{"compound": "rocksalt ScN", "system": "+3.6% biaxial strain parallel to (001)", "method": "LAK", "atomic volume [Å3/atom]": 12, "experiment": "unstrained ScN (Fm-3m): volume = 11.46 Å³/atom (diffraction)"}
{"compound": "LiBaF3", "space_group": "Pm-3m", "system": "+4.5% shear strain between [110] and [001]", "method": "MACE-MPA-0+D3(BJ) (machine-learned potential)", "remark": "without LO-TO splitting", "top zone-centre optical mode [1/cm]": 385}
{"compound": "In6AgNi3", "space_group": "P3m1", "system": "-3.6% biaxial strain parallel to (11-20)", "method": "PBEsol", "lattice parameter a [Å]": 4.357, "unit-cell parameter c [Å]": 10.37, "theoretical density [g/cm3]": 9.162, "mean distance to the closest neighbouring atom [Å]": 2.546, "minimum first-shell distance around Ag [Å]": 2.685, "longest Ag bond length in the first coordination shell [Å]": 3.040}
{"compound": "NbAs2", "space_group": "C2/m", "system": "starting from the C2 structure", "method": "PBEsol", "K_0 [GPa]": 140}
{"compound": "CoFe2Cr", "space_group": "I4/mmm", "method": "MACE-MPA-0 (machine-learned potential)", "lowest q = 0 optical phonon frequency ν_opt (minus sign if imaginary) [1/cm]": 105.6}
{"compound": "W3MoTe8", "space_group": "P-6m2", "method": "PBE0@PBE", "calculated direct gap E_g,dir [eV]": 1.982}
{"compound": "matlockite-type BaFI", "space_group": "P4/nmm", "system": "+0.8% [100] uniaxial strain", "method": "mBJ", "calculated bandgap energy [eV]": 4.9}
{"compound": "Cd7S5Se2", "space_group": "I-4m2", "method": "Stillinger-Weber (force field)", "lowest q = 0 optical phonon frequency ν_opt (minus sign if imaginary) [1/cm]": 46.06}